## BaMgAg2Au3 (C2)
r2SCAN+SOC results
atomic volume: 21.2 A^3/atom

## AgSnTlS3 (Cmcm), -1.6% biaxial strain in the (001) plane
HSE06 results
photon energy at which the absorption coefficient reaches 10 μm⁻¹: 2.183 eV
power reflection coefficient at 589 nm: 35.24 %
refractive index at 589 nm: 3.886
refractive index at 193 nm: 1.623
optical extinction coefficient at a wavelength of 193 nm: 1.973

## B1 ZrC
r2SCAN results
polycrystalline Poisson's ratio ν (Hill average): 0.201
speed of sound (longitudinal, polycrystalline): 8.389 km s⁻¹
polycrystalline transverse sound velocity: 5.134 km s⁻¹
Debye temperature ΘD from the average sound velocity: 716.1 K
experiment: Poisson's ratio 0.192, longitudinal speed of sound 8.24 km/s (298 K), Debye temperature 700 K (from elastic constants, per gram-atom basis, average or preferred value)

## VSe (P6_3/mmc), +1.6% uniaxial strain along [1-100]
r2SCAN results
remark: not the ground state
magnetic moment per atom: 1.50 Bohr magnetons per atom

## ScVTa2O8 (P2)
HSE06 results
calculated Eg: 2.88 eV

## Ti3O (R32), at 2 GPa
r2SCAN results
atomic volume: 13.5 A^3/atom
experiment: Ti3O (P-31c) at ambient pressure: volume 13.72 Å³/atom (diffraction)

## MgNi2 (Fd-3m)
LDA results
formation enthalpy: -0.22 eV/atom
experiment: MgNi2 (P63/mmc): formation enthalpy -53.09 kJ/mol (calorimetry)

## ordered ZrS1.25Se0.5Te0.25 (P3m1)
rMGGAC results
remark: doubtful: the average over energy may be far from the value at the Fermi level itself, and can even change the other way
density of states within about 0.4 eV of the Fermi energy: 0.371 states/eV per atom

## L12 Ni3Sn (Pm-3m), +2.4% uniaxial strain along [001], other dimensions held
HSE06 results
calculated Eg: 0.00 eV
experiment: unstrained Ni3Sn (P63/mmc): band gap 0 eV (metallic, no gap)

## Ag5SbO4S (P4/nmm)
SevenNet-l3i5 (machine-learned potential) results
C44: 1.61 GPa
polycrystalline Poisson's ratio ν (Hill average): 0.444

## Co9AgCu2 (P-1), -1.5% biaxial strain in the (001) plane
HSE06 results
magnetic moment per atom: 1.49 Bohr magnetons per atom

## Sr3NbN3 (Cmcm)
PBEsol results
remark: without LO-TO splitting
highest phonon wavenumber at q = 0 (without LO–TO splitting): 744 cm-1

## Co3Ni3Cu (Cm)
SevenNet-l3i5 (machine-learned potential) results
atomic volume: 10.9 A^3/atom

## Ag2Mo2O7 (P-1)
HSE06 results
lattice constant a: 6.042 angstrom
lattice constant b: 7.673 angstrom
length of lattice vector c: 7.701 angstrom
density: 5.487 g/cc
mean nearest-neighbour distance: 1.862 angstrom
min. O–1NN distance: 1.695 angstrom
experiment: a = 6.095, b = 7.501, c = 7.681 Å (single crystal, single-crystal XRD, on the paper's own axes)

## Ag2InO4 (I4_1/a)
r2SCAN results
density: 7.791 g/cc
mean nearest-neighbour distance: 2.087 angstrom
lattice constant a: 5.784 angstrom
length of lattice vector c: 10.05 angstrom
average Ag-site bond length (4 nearest neighbors): 2.070 angstrom

## ZnTe (P6_422), -3.6% biaxial strain in the (11-20) plane
GW (G₀W₀@r2SCAN) results
calculated Eg^dir: 1.312 eV
experiment: unstrained ZnTe (F-43m): band gap 2.3 eV (bulk)